We ran HSE on monoclinic UZn2P2O10 [C2/m] and found that its calculated band gap is 3.99 eV. We ran SG4 on hexagonal Ca3Au2AgAl3 [P-62m] (in the Ca3Au2AgIn3 lattice) (remark: doubtful) and found that its density of states within about 0.2 eV of the Fermi level is 0.538 states/eV per atom. When rhombohedral Lu3AlTe6 [R-3] is calculated with HSEsol, the calculated smallest direct gap is 1.679 eV. We ran GGA-PBEsol on monoclinic FeSn (iron monostannide) [C2/m] (in the ferromagnetic phase) and found that its volume is 16.6 Å³/atom. Measurements on FeSn (P6/mmm) find a volume of 18.15 Å³/atom (diffraction). When tetragonal MgCuZn2O4 [I-42m] (in the MgCdZn2O4 lattice) is calculated with TM, the net magnetic moment is 0.12 μB/atom. When tetragonal CaCo2AsP [I4mm] is calculated with HSE, the net magnetic moment is 0.35 μB/atom. When SrTaSbO6 [P312] is calculated with mBJ (remark: doubtful), the hole mass (harmonic mean over directions) is 5.023 m_e. When tetragonal Ba2SnPbO6 [P4/mmm] is calculated with r²SCAN+rVV10, the volume is 14.8 Å³/atom. When tetragonal Nb3WFe2 [P4/mmm] (non-spin-polarized) is calculated with r²SCAN, the lattice constant a is 3.135 Å, the lattice constant c is 9.200 Å, the density is 10.55 g/cm³ and the mean distance to the nearest neighbour is 2.681 Å. We ran rev-vdW-DF2 on hexagonal La2AsTe [P63/mmc] (remark: doubtful: it includes the strain energy of another functional's geometry) and found that its formation energy is -1.63 eV/atom. When Pb2BiTaO6 [P4/mmm] (at 2 GPa) is calculated with GGA-PBEsol, the volume is 14.8 Å³/atom. When tetragonal BaLaFeNbO6 [I-4] is calculated with HSE, the calculated band gap is 0.00 eV. When trigonal ordered HgPbS0.5Se1.5 [P3m1] is calculated with MACE-MPA-0 (machine-learned potential), the volume is 34.7 Å³/atom. When triclinic CsIBr6 [P-1] (initial structure: P1) is calculated with r²SCAN, the density is 3.815 g/cm³, the mean distance to the nearest neighbour is 2.748 Å, the lattice constant a is 5.546 Å, the lattice constant b is 7.182 Å, the lattice constant c is 8.772 Å and the shortest distance from Cs to another atom is 3.719 Å. When Ba3ZrTi2O9 [Cmmm] (at 6 GPa) is calculated with GGA-PBEsol, the mean electron effective mass is 0.58 m_e. When tetragonal Nb4Al3 [I4/mmm] (+1.5% isotropic strain within the (001) plane) is calculated with PET-OMat-S (machine-learned potential), the volume is 18.0 Å³/atom.